Simulation summary

orthorhombic Rb2Co2NiS4 (Fmmm, no. 69); r2SCAN; lattice constant a 5.770 Å; lattice constant b 9.896 Å; lattice constant c 14.02 Å; density 3.949 g/cm³; mean distance to the nearest neighbour 2.468 Å; shortest distance between two atoms 2.200 Å
monoclinic HfZrO (P21/c, no. 14), Nb replacing Zr, 1/8 substitution; r2SCAN; lattice constant a 5.534 Å; lattice constant b 5.146 Å; lattice constant c 6.490 Å; mean distance from the doped site to its 3 nearest neighbours 2.261 Å; change in volume per atom -1.079 %
double perovskite La2CoPtO6; r2SCAN; lattice constant a 5.557 Å; lattice constant b 5.717 Å; lattice constant c 9.651 Å; vs observed: a = 5.571, b = 5.672, c = 7.888 Å (monoclinic double perovskite, 12 K, P21/n setting, neutron powder diffraction, on the paper's own axes)
trigonal SnSb4Se7 (P-3m1, no. 164), Li replacing Sn, 1/4 substitution; r2SCAN+rVV10; lattice constant a 4.040 Å; lattice constant c 22.54 Å; mean distance from the doped site to its 6 nearest neighbours 2.818 Å; change in volume per atom -1.751 %
orthorhombic ordered FeGa0.25Al0.75 (Pmmm, no. 47), Ni replacing Fe (next to 6 Al and 2 Ga), 1/16 substitution; PBEsol; lattice constant a 2.854 Å; lattice constant b 4.018 Å; lattice constant c 8.043 Å; mean distance from the doped site to its 8 nearest neighbours 2.481 Å; change in volume per atom -0.079 %
tetragonal HfCuAl2 (P4/mmm, no. 123), Ti replacing Hf, 1/8 substitution; r2SCAN; lattice constant a 3.995 Å; lattice constant c 3.927 Å; mean distance from the doped site to its 12 nearest neighbours 2.771 Å; change in volume per atom -1.037 %
orthorhombic Ag2SbBS4 (Pmn21, no. 31); r2SCAN; lattice constant a 8.462 Å; lattice constant b 6.433 Å; lattice constant c 6.019 Å
orthorhombic Ru2IrCo3 (Amm2, no. 38); r2SCAN; lattice constant a 4.161 Å; lattice constant b 2.662 Å; lattice constant c 13.37 Å
tetragonal LaCoGe3 (I4mm, no. 107); r2SCAN; lattice constant a 4.342 Å; lattice constant c 9.846 Å; density 7.436 g/cm³; mean distance to the nearest neighbour 2.488 Å; shortest distance between two atoms 2.294 Å; vs observed: a = 4.351, c = 9.872 Å (tetragonal BaNiSn3 type, 300 K, powder X-ray diffraction)
orthorhombic ordered Sn0.375Si0.125Ge0.5 (Pmm2, no. 25); PBEsol; lattice constant a 4.192 Å; lattice constant b 4.236 Å; lattice constant c 12.02 Å
tetragonal CoPt4Ni2Cu (P4mm, no. 99), Pd replacing Ni (site 2 of 2), 12.5% Pd-doped; PBEsol; lattice constant a 2.689 Å; lattice constant c 14.51 Å; mean distance from the doped site to its 12 nearest neighbours 2.672 Å; change in volume per atom 1.036 %
monoclinic AgCrTiS4 (P2, no. 3), Ta replacing Ti (site 2 of 2), 1/4 substitution; r2SCAN; lattice constant a 5.994 Å; lattice constant b 6.923 Å; lattice constant c 6.470 Å; mean distance from the doped site to its 6 nearest neighbours 2.449 Å; change in volume per atom 0.063 %
Ba2MnReO6 (I4/mmm); PBEsol; lattice constant a 5.667 Å; lattice constant c 8.043 Å
tetragonal Ca2PtZn3Ga4 (P-4m2, no. 115); r2SCAN; lattice constant a 4.198 Å; lattice constant c 10.66 Å
wurtzite BP, Si replacing P, 1/18 substitution; r2SCAN; lattice constant a 3.189 Å; lattice constant c 5.304 Å; mean distance from the doped site to its 4 nearest neighbours 2.014 Å; change in volume per atom 0.322 %
rhombohedral Ag3Cu4 (R3, no. 146), Li replacing Cu (site 1 of 2), 12.5% Li-doped; r2SCAN; lattice constant a 7.169 Å; lattice constant c 6.674 Å; mean distance from the doped site to its 12 nearest neighbours 2.726 Å; change in volume per atom 0.695 %